[PBE] trigonal Si₂CGe in P3m1: lattice constant a = 3.480 Å, lattice constant c = 11.81 Å
[PBE] NiAs-type magnesium telluride: lattice constant a = 4.233 Å, lattice constant c = 6.881 Å, density = 4.725 g/cm³, mean distance to the nearest neighbour = 2.989 Å, shortest distance between two atoms = 2.989 Å; vs measured: MgTe (wurtzite, P63mc): density = 3.85 g/cm³
[PBEsol] hexagonal Y₂ScAlO₆ in P-6m2: lattice constant a = 3.510 Å, lattice constant c = 11.73 Å, density = 4.586 g/cm³, mean distance to the nearest neighbour = 2.009 Å, shortest distance between two atoms = 1.791 Å
[r2SCAN] monoclinic Mg₂Cd₂ZnTe₅ in Cm: lattice constant a = 15.08 Å, lattice constant b = 4.539 Å, lattice constant c = 11.14 Å
[PBEsol] tetragonal Ba₂ZrHfO₆ in P4/mmm: lattice constant a = 4.172 Å, lattice constant c = 8.347 Å
[PBE] FeCoN in Pmn21: lattice constant a = 2.808 Å, lattice constant b = 4.337 Å, lattice constant c = 4.634 Å, density = 7.578 g/cm³, mean distance to the nearest neighbour = 1.884 Å, shortest distance between two atoms = 1.881 Å
[r2SCAN] cubic ordered Cd₀.₇₅Zn₀.₂₅Se in P-43m, gold substitutional on zinc (AuZn), 1/4 substitution: lattice constant a = 6.032 Å, mean distance from the doped site to its 4 nearest neighbours = 2.587 Å, change in volume per atom = 0.706 %
[PBE] hexagonal Al₃Ge in P6₃/mmc: lattice constant a = 5.757 Å, lattice constant c = 4.819 Å, density = 3.687 g/cm³, mean distance to the nearest neighbour = 2.870 Å, mean distance from Ge to its 12 nearest neighbours = 2.905 Å
[PBE] rhombohedral InAlO₃ in R3c, germanium substitutional on aluminum (GeAl), 1/8 substitution: lattice constant a = 5.229 Å, lattice constant c = 13.54 Å, mean distance from the doped site to its 6 nearest neighbours = 1.956 Å, change in volume per atom = 1.369 %
[r2SCAN] orthorhombic ordered WGe₀.₂₅Si₁.₇₅ in Amm2, zinc substitutional on silicon (ZnSi) (site 1 of 5), 1/21 substitution: lattice constant a = 9.116 Å, lattice constant b = 4.559 Å, lattice constant c = 7.894 Å, mean distance from the doped site to its 10 nearest neighbours = 2.649 Å, change in volume per atom = 0.376 %
[PBEsol] Cd3HgSe4 in P-43m: lattice constant a = 6.104 Å
[PBEsol] orthorhombic ordered Mg₀.₅Zn₀.₅O in Pmn2₁, aluminum substitutional on magnesium (AlMg), biaxially strained by +2% in (001) (hexagonal {0001}), doped with 12.5% aluminum: lattice constant a = 3.334 Å, lattice constant b = 5.719 Å, lattice constant c = 5.061 Å, mean distance from the doped site to its 4 nearest neighbours = 1.813 Å, change in volume per atom = 0.529 %
[PBEsol] LaRuSi in P4/nmm, Cu substituting for Ru, 1 in 8: lattice constant a = 4.165 Å, lattice constant c = 7.105 Å, mean distance from the doped site to its 4 nearest neighbours = 2.460 Å, change in volume per atom = -1.007 %
[rev-vdW-DF2] rhombohedral GeBiSbSe₄ in R3m: lattice constant a = 4.065 Å, lattice constant c = 39.02 Å, density = 6.416 g/cm³, mean distance to the nearest neighbour = 2.823 Å, mean spacing of the layers = 13.01 Å
[PBE] rhombohedral CdPtF₆ in R-3: lattice constant a = 5.313 Å, lattice constant c = 14.69 Å; vs measured: a = 5.118, c = 14.623 Å (diffraction)
[r2SCAN] tetragonal KNb₄O₅F in P4/mmm, boron substitutional on oxygen (BO) (4-fold site), with 20% boron: lattice constant a = 4.136 Å, lattice constant c = 8.723 Å, mean distance from the doped site to its 4 nearest neighbours = 2.112 Å, change in volume per atom = 2.889 %